{"compound": "ordered Sb₂S₀.₅Se₂.₅", "space_group": "C2/m", "method": "r2SCAN meta-GGA", "remark": "doubtful", "lattice constant a [Å]": 18.55}
{"compound": "Li₂TaNbO₆", "space_group": "Amm2", "system": "+0.5% isotropic strain within the (001) plane", "method": "r2SCAN meta-GGA", "lattice constant a [Å]": 5.674, "lattice parameter b [Å]": 6.594, "unit cell dimension c [Å]": 7.493, "ρ_calc [g/cm3]": 4.545, "average nearest-neighbour interatomic distance [Å]": 1.895, "d_min(Ta–first shell) [Å]": 1.785}
{"compound": "BiSeO", "space_group": "I4/mmm", "system": "at 4 GPa", "method": "HSE06 hybrid DFT", "lattice constant a [Å]": 3.929, "unit cell dimension c [Å]": 15.19, "ρ_calc [g/cm3]": 8.606, "average nearest-neighbour interatomic distance [Å]": 2.323, "d_min(Se–first shell) [Å]": 2.312, "longest center-to-vertex distance in the Se coordination polyhedron [Å]": 2.312}
{"compound": "In2AlGaSe4", "space_group": "Cm", "method": "HSE06 hybrid DFT", "lattice constant a [Å]": 6.366, "lattice parameter b [Å]": 12.73, "ρ_calc [g/cm3]": 4.717, "average nearest-neighbour interatomic distance [Å]": 2.549, "interaxial angle β in the conventional cell [deg]": 119.2, "d_min(Al–first shell) [Å]": 2.369}
{"compound": "InSe", "space_group": "P-1", "method": "rVV10", "lattice constant a [Å]": 4.213, "lattice parameter b [Å]": 4.716, "unit cell dimension c [Å]": 6.352, "ρ_calc [g/cm3]": 5.767, "average nearest-neighbour interatomic distance [Å]": 2.733, "mean Se–neighbor distance (3 nearest neighbors) [Å]": 2.747, "observed": "InSe (phase not stated): density 5.55 g/cm³"}
{"compound": "BaAl", "space_group": "I4/mmm", "method": "r2SCAN meta-GGA", "lattice constant a [Å]": 7.642, "unit cell dimension c [Å]": 9.447, "ρ_calc [g/cm3]": 3.957, "average nearest-neighbour interatomic distance [Å]": 3.123, "observed": "BaAl (phase not stated): density 3.924 g/cm³ (X-ray density)"}
{"compound": "CrAg8", "space_group": "I4/mmm", "method": "r2SCAN meta-GGA", "lattice constant a [Å]": 8.693, "unit cell dimension c [Å]": 4.099, "ρ_calc [g/cm3]": 9.809, "average nearest-neighbour interatomic distance [Å]": 2.886}
{"compound": "HgB₂C₈N₈", "space_group": "P3̄m1", "system": "-1.5% isotropic strain within the (0001) plane", "method": "HSE06+D3", "lattice constant a [Å]": 7.714, "unit cell dimension c [Å]": 6.032, "ρ_calc [g/cm3]": 2.299, "average nearest-neighbour interatomic distance [Å]": 1.258, "d_min(N–first shell) [Å]": 1.148, "longest center-to-vertex distance in the N coordination polyhedron [Å]": 1.153, "observed": "unstrained HgB2C8N8 (P-3m1): a = 7.817, c = 6.017 Å"}
{"compound": "BeCd₂ZnTe₄", "space_group": "R3m", "method": "HSE06 hybrid DFT", "lattice constant a [Å]": 4.391, "unit cell dimension c [Å]": 43.65, "ρ_calc [g/cm3]": 5.533, "average nearest-neighbour interatomic distance [Å]": 2.625, "d_min(Be–first shell) [Å]": 2.420, "longest center-to-vertex distance in the Be coordination polyhedron [Å]": 2.628}
{"compound": "Ba₂PtSe", "space_group": "R3̄m", "method": "r2SCAN meta-GGA", "lattice constant a [Å]": 4.606, "unit cell dimension c [Å]": 22.68, "ρ_calc [g/cm3]": 6.561, "average nearest-neighbour interatomic distance [Å]": 3.247}
{"compound": "InGa₂PSb₂", "space_group": "Cm", "method": "r2SCAN meta-GGA", "lattice constant a [Å]": 7.412, "lattice parameter b [Å]": 4.274, "unit cell dimension c [Å]": 10.58, "ρ_calc [g/cm3]": 5.241, "average nearest-neighbour interatomic distance [Å]": 2.550, "mean In–neighbor distance (4 nearest neighbors) [Å]": 2.755}
{"compound": "K₂Li₂ThS₄", "space_group": "C2/m", "method": "r2SCAN meta-GGA", "lattice constant a [Å]": 14.98, "lattice parameter b [Å]": 4.152, "unit cell dimension c [Å]": 7.534, "ρ_calc [g/cm3]": 3.427, "average nearest-neighbour interatomic distance [Å]": 2.674, "interaxial angle β in the conventional cell [deg]": 110.7}
{"compound": "La₃FeSn", "space_group": "P4mm", "method": "r2SCAN meta-GGA", "lattice constant a [Å]": 5.274, "unit cell dimension c [Å]": 5.188, "ρ_calc [g/cm3]": 6.803}
{"compound": "Mg₂Y", "space_group": "P6/mmm", "method": "GGA-PBEsol", "lattice constant a [Å]": 5.184, "unit cell dimension c [Å]": 3.273, "ρ_calc [g/cm3]": 2.997, "average nearest-neighbour interatomic distance [Å]": 3.087}
{"compound": "AlB₂N₃", "space_group": "I4̄m2", "method": "r2SCAN meta-GGA", "lattice constant a [Å]": 2.712, "unit cell dimension c [Å]": 11.89, "ρ_calc [g/cm3]": 3.440, "average nearest-neighbour interatomic distance [Å]": 1.649, "d_min(N–first shell) [Å]": 1.613, "longest center-to-vertex distance in the N coordination polyhedron [Å]": 1.620}
{"compound": "TaS2", "space_group": "R-3m", "system": "-0.8% biaxial strain in the (0001) plane", "method": "r²SCAN+D3(BJ)", "lattice constant a [Å]": 3.335, "unit cell dimension c [Å]": 18.18, "ρ_calc [g/cm3]": 6.970, "average nearest-neighbour interatomic distance [Å]": 2.459, "d_min(S–first shell) [Å]": 2.459, "longest center-to-vertex distance in the S coordination polyhedron [Å]": 2.459, "observed": "unstrained TaS2 (trigonal): density 7.1 g/cm³ (powder, pyknometric)"}
{"compound": "ordered Sn₀.₄Si₀.₂Ge₀.₄", "space_group": "R3m", "system": "at 2 GPa", "method": "r2SCAN meta-GGA", "lattice constant a [Å]": 4.184, "unit cell dimension c [Å]": 51.71, "ρ_calc [g/cm3]": 5.219, "average nearest-neighbour interatomic distance [Å]": 2.516, "d_min(Sn–first shell) [Å]": 2.558, "longest center-to-vertex distance in the Sn coordination polyhedron [Å]": 2.780}
{"compound": "HgSnF₆", "space_group": "R3̄", "method": "r2SCAN meta-GGA", "remark": "doubtful: two programs disagree under PBEsol", "lattice constant a [Å]": 5.260, "unit cell dimension c [Å]": 15.24}
{"compound": "HfSiO4", "space_group": "I41/amd", "system": "-3% biaxial strain in the (001) plane", "method": "r2SCAN meta-GGA", "lattice constant a [Å]": 6.384, "unit cell dimension c [Å]": 6.100, "ρ_calc [g/cm3]": 7.228, "average nearest-neighbour interatomic distance [Å]": 1.685, "d_min(Hf–first shell) [Å]": 2.049, "longest center-to-vertex distance in the Hf coordination polyhedron [Å]": 2.296, "observed": "unstrained HfSiO4 (hafnon, zircon type, I41/amd): a = 6.58, c = 5.98 Å (X-ray diffraction), density 7 g/cm³"}
{"compound": "Ga₅AlP₂As₄", "space_group": "R3", "method": "HSE06 hybrid DFT", "lattice constant a [Å]": 6.851, "unit cell dimension c [Å]": 19.55, "ρ_calc [g/cm3]": 4.623, "average nearest-neighbour interatomic distance [Å]": 2.408, "mean Ga–neighbor distance (4 nearest neighbors) [Å]": 2.430}
{"compound": "Pd2Ni2GeSi", "space_group": "P4mm", "method": "r2SCAN meta-GGA", "lattice constant a [Å]": 3.570, "unit cell dimension c [Å]": 6.135, "ρ_calc [g/cm3]": 9.150, "average nearest-neighbour interatomic distance [Å]": 2.341, "mean Pd–neighbor distance (13 nearest neighbors) [Å]": 2.807}
{"compound": "Li₂AlIrO₄", "space_group": "P2/m", "system": "+2% isotropic strain within the (100) plane", "method": "r2SCAN meta-GGA", "lattice constant a [Å]": 4.990, "lattice parameter b [Å]": 2.991, "unit cell dimension c [Å]": 5.269, "ρ_calc [g/cm3]": 6.708, "average nearest-neighbour interatomic distance [Å]": 2.005, "d_min(O–first shell) [Å]": 1.892}
{"compound": "Sn₃S₂Se₄", "space_group": "P3m1", "system": "-0.5% uniaxial strain parallel to [0001]", "method": "r²SCAN+D3(BJ)", "lattice constant a [Å]": 3.772, "unit cell dimension c [Å]": 18.31, "ρ_calc [g/cm3]": 5.418, "average nearest-neighbour interatomic distance [Å]": 2.655, "d_min(Sn–first shell) [Å]": 2.607, "longest center-to-vertex distance in the Sn coordination polyhedron [Å]": 2.698}
{"compound": "Ti₃NbAl₄", "space_group": "Pm", "method": "r2SCAN meta-GGA", "lattice constant a [Å]": 5.210, "lattice parameter b [Å]": 4.560, "unit cell dimension c [Å]": 5.461, "ρ_calc [g/cm3]": 4.408, "average nearest-neighbour interatomic distance [Å]": 2.723, "interaxial angle β in the conventional cell [deg]": 90.21}
{"compound": "AuZn₅", "space_group": "P6̄2m", "system": "at 10 GPa", "method": "r2SCAN meta-GGA", "lattice constant a [Å]": 4.667, "unit cell dimension c [Å]": 4.284, "ρ_calc [g/cm3]": 10.76, "average nearest-neighbour interatomic distance [Å]": 2.640, "d_min(Au–first shell) [Å]": 2.677, "longest center-to-vertex distance in the Au coordination polyhedron [Å]": 2.695}
{"compound": "InAl₂P₂As", "space_group": "I4̄m2", "system": "-1.2% uniaxial strain parallel to [110]", "method": "r2SCAN meta-GGA", "lattice constant a [Å]": 3.997, "unit cell dimension c [Å]": 17.14, "ρ_calc [g/cm3]": 3.709, "average nearest-neighbour interatomic distance [Å]": 2.421, "d_min(Al–first shell) [Å]": 2.385, "longest center-to-vertex distance in the Al coordination polyhedron [Å]": 2.453}
{"compound": "RbLiSnCl₆", "space_group": "P312", "method": "r2SCAN meta-GGA", "lattice constant a [Å]": 6.528, "unit cell dimension c [Å]": 7.352, "ρ_calc [g/cm3]": 2.594, "average nearest-neighbour interatomic distance [Å]": 2.560, "d_min(Sn–first shell) [Å]": 2.454, "longest center-to-vertex distance in the Sn coordination polyhedron [Å]": 2.454}
{"compound": "ordered Mn₂Ga₀.₅Al₀.₅", "space_group": "Cmmm", "system": "-1.2% isotropic strain within the (001) plane", "method": "r2SCAN meta-GGA", "lattice constant a [Å]": 3.881, "lattice parameter b [Å]": 8.707, "unit cell dimension c [Å]": 3.959, "ρ_calc [g/cm3]": 7.857, "average nearest-neighbour interatomic distance [Å]": 2.372, "d_min(Ga–first shell) [Å]": 2.478}
{"compound": "ZrAu₂Al", "space_group": "Fm3̄m", "method": "r2SCAN meta-GGA", "lattice constant a [Å]": 6.610, "ρ_calc [g/cm3]": 11.78, "average nearest-neighbour interatomic distance [Å]": 2.862}
{"compound": "NiCu2Zn", "space_group": "P4/mmm", "method": "GGA-PBEsol", "lattice constant a [Å]": 3.542, "unit cell dimension c [Å]": 3.646, "ρ_calc [g/cm3]": 9.116, "average nearest-neighbour interatomic distance [Å]": 2.505, "observed": "a = 3.635, c = 3.635 Å (diffraction)"}
{"compound": "WMo₃S₆Te₂", "space_group": "P3m1", "method": "r²SCAN+rVV10", "lattice constant a [Å]": 3.259, "unit cell dimension c [Å]": 25.85, "ρ_calc [g/cm3]": 6.421, "average nearest-neighbour interatomic distance [Å]": 2.464, "d_min(S–first shell) [Å]": 2.406, "longest center-to-vertex distance in the S coordination polyhedron [Å]": 2.425}
{"compound": "Ga₂AlN₃", "space_group": "P3m1", "system": "+3% uniaxial strain parallel to [0001]", "method": "r2SCAN meta-GGA", "lattice constant a [Å]": 3.139, "unit cell dimension c [Å]": 7.958, "ρ_calc [g/cm3]": 5.096, "average nearest-neighbour interatomic distance [Å]": 1.933, "d_min(N–first shell) [Å]": 1.917, "longest center-to-vertex distance in the N coordination polyhedron [Å]": 2.001}